Calculated properties

formula; space group; measured; theory; remark; result
orthorhombic BaFe2I2P2; Immm; -; PBEsol; doubtful: the cells may differ in a second way, such as a distortion that only some of them made, so their differences needn't come from the stated change; "density of states within about 0.2 eV of the Fermi level 0.369 states/eV per atom; spin polarisation near the Fermi level 0.25 %; largest spin moment on one atom 1.219 μB"
alpha-sodium molybdate; -; highest zone-centre phonon = 888 cm⁻¹ (cubic spinel, powder, 300 K, Raman spectroscopy); PBE; without LO-TO splitting; top optical phonon 869 cm-1